Simulation summary

[EAM (force field)] TaCo2Ag in Fm-3m: cell volume per atom = 14.1 Å³ per atom
[PBE] Pb₃SeTe₂ in P-3m1, (10-10)-oriented surface, thickness t = 7.9 Å: ionization potential (IP) = 4.67 eV
[PBEsol] ordered In₀.₁₂₅Al₀.₈₇₅N in P3m1: lattice parameter a = 3.159 Å, lattice parameter c = 20.45 Å
[r2SCAN] L10 NiFe, (110)-oriented surface, thickness t = 10.5 Å: net magnetic moment μ = 1.76 Bohr magnetons per atom
[LDA] thortveitite-type In₂Si₂O₇, substitutional N impurity at the O site (site 2 of 3), 4.76% N doping: calculated largest spacing between adjacent energy levels near the Fermi level = 1.708 eV, calculated highest occupied to lowest unoccupied eigenvalue gap = 0.312 eV
[r2SCAN+rVV10] Ge₂SiC in Cm, substitutional Ga impurity at the Ge site (next to 3 C and 1 Ge), 25% Ga doping: density of states N(E) averaged over approximately EF ± 0.4 eV = 0.117 states/eV per atom
[PBEsol+D3] BiSbTe3, sheet: E_vac − E_CBM = 4.37 eV
[r2SCAN] ordered Hf₀.₅Zr₀.₅N in P-6m2, substitutional Ti impurity at the Zr site, 1 out of 9: density of states N(E) averaged over approximately EF ± 0.4 eV = 0.249 states/eV per atom
[PBEsol] BeZnO₂ in Pmn2₁: cell volume per atom = 9.1 Å³ per atom
[MACE-MPA-0 (machine-learned potential)] rock-salt LaAs, (001)-oriented surface, thickness t = 15.3 Å: E_surf = 0.57 J/m2
[PBEsol] BaTiO₃ in Pm, neutral O monovacancy (next to 1 Ti), vs. pure elements, 30 atoms/cell: E_form = 5.33 eV
[PBE+rVV10L] epsilon-GaTe, atomically thin sheet, thickness 1 layer: calculated Eg^dir = 1.914 eV [experiment: GaTe (P63/mmc): smallest direct gap = 1.45 eV (film, optical transmission)]
[PBE] ordered AlP₀.₅As₀.₅ in P-4m2, neutral As monovacancy, supercell of 32 atoms: average nearest-neighbor outward relaxation at the defect site = -0.266 Å, maximum change in position of a host atom = 0.370 Å
[PET-MAD-S 1.6 (machine-learned potential)] wurtzite HgSe, (11-20)-oriented surface, thickness t = 10.9 Å: E_surf = 0.19 J/m2
[r2SCAN+rVV10] 2H-MoTe2 in P63/mmc, Sb substituting for Te, 6.25% Sb: lattice parameter a = 3.559 Å, lattice parameter c = 13.85 Å, ⟨d⟩ from the doped site to its 3 NNs = 2.736 Å, relative change in mean atomic volume = -1.784 %
[PBE] NiCoS₂ in P-3m1, (10-10)-oriented surface, thickness t = 11.6 Å: calculated VBM–CBM gap = 0.00 eV